First-principles data

SrCuOS (#6), uniaxial [100] strain of -3% by RPBE -> average DOS within approximately ±0.2 eV of the Fermi level 0.364 states/eV per atom
InF3 (#164) by HSE06 hybrid DFT -> calculated min. direct gap 5.947 eV; vs observed: InF3 (R-3c): band gap 8.2 eV
ordered Al2Se1.5Te1.5 (#10), (001) in-plane biaxial strain of +1% by PBE+D3(BJ) -> atomic volume 24.4 A^3/atom
GaB3N2P2 (Pmm2) by DFT-LDA (remark: doubtful: the gap is so narrow that the bands may be crossed or inverted) -> calculated Eg 0.09 eV
ordered GaTe0.25Se0.75 (#156), uniaxial [0001] strain of +1% by PBE+D3(BJ) -> atomic volume 25.9 A^3/atom
YTlBr4 (Cmmm), +2.25% uniaxial strain along [001] by DFT-LDA -> calculated Eg 2.49 eV
Ti2PdZn (P4/mmm), -3% biaxial strain in the (001) plane by DFT (PBEsol) -> εzz (z normal to the (001) plane) 5.109 %
CaFeCO2 (#123) by vdW-DF-C09 -> net spin moment 0.31 μB/atom
face-centered cubic Tl by DFT (PBEsol) -> atomic volume 28.4 A^3/atom; vs observed: Tl (P63/mmc): volume 28.57 Å³/atom (297 K, diffraction)
Ti5NbC3N3 (#156), uniaxial [1-100] strain of -3% by MACE-MPA-0 (machine-learned potential) -> atomic volume 9.9 A^3/atom
BaCa2PbO (P4/mmm), +1% biaxial strain in the (100) plane by SevenNet-0 (machine-learned potential) -> energy difference ΔE with respect to the unstrained lattice 0.967 meV/atom, direction-averaged in-plane stress σip (positive for tension) 0.550 GPa
ordered Si0.5Ge2.5N4 (#6), (001) in-plane biaxial strain of +1.5% by LAK -> CBM effective mass 0.29 m_0
TiVGeSi3 (#5) by DFT (PBE) -> lattice parameter a 4.758 Å, b-axis length 8.238 Å, unit-cell edge length c 4.880 Å, mass density 5.080 g/cm³, mean distance to the closest neighbouring atom 2.527 Å, β (conventional cell) 119.1 degrees
NbTeF2 (#123) by SCAN -> atomic volume 22.8 A^3/atom
Li2H2PCl (Pm) by PBE+D3(BJ) -> mass density 1.699 g/cm³, mean distance to the closest neighbouring atom 1.916 Å, lattice parameter a 3.678 Å, b-axis length 3.426 Å, unit-cell edge length c 6.385 Å, β (conventional cell) 91.18 degrees
Ge2SeTe (P3m1), -0.75% uniaxial strain along [11-20] by PET-OMat-S (machine-learned potential) -> atomic volume 26.1 A^3/atom
sphalerite (ZnS), (001) in-plane biaxial strain of -3.6% by DFT (PBE) (remark: without LO-TO splitting) -> maximum zone-center phonon frequency (no LO-TO splitting) 285 cm⁻¹; vs observed: unstrained ZnS (F-43m): highest zone-centre phonon 277.5 cm⁻¹ (16 K, Raman scattering)
alpha-cristobalite SiO2 (#92), at 6 gigapascals by non-SCC DFTB (tight binding) (remark: without LO-TO splitting) -> maximum zone-center phonon frequency (no LO-TO splitting) 1112 cm⁻¹; vs observed: SiO2 (P41212) at ambient pressure: highest zone-centre phonon 1196 cm⁻¹ (powder, infrared spectroscopy)
ordered SnTe0.5S0.5 (#123), lattice fixed to that of Pb2TeS by SevenNet-l3i5 (machine-learned potential) -> bulk modulus 28 GPa
LaNbO4 (I41/a), +0.5% biaxial strain in the (001) plane by HSE06 hybrid DFT -> calculated min. direct gap 5.756 eV; vs observed: unstrained LaNbO4 (monoclinic fergusonite, C2/c): band gap 4.35 eV (powder, UV-vis diffuse reflectance)
K2SrCdSb2 (#26) by HSE06+D3(BJ) -> calculated min. direct gap 0.992 eV
LaBiAl2O6 (R32) by HSE06@PBE -> calculated Eg 3.95 eV
HfZrO4 (P4/mmm) by TPSS (remark: doubtful: it includes the strain energy of another functional's geometry) -> formation enthalpy -3.51 eV per atom
ZrTa5CN5 (#156) by DFT (PBE) -> average DOS within approximately ±0.4 eV of the Fermi level 0.256 states/eV per atom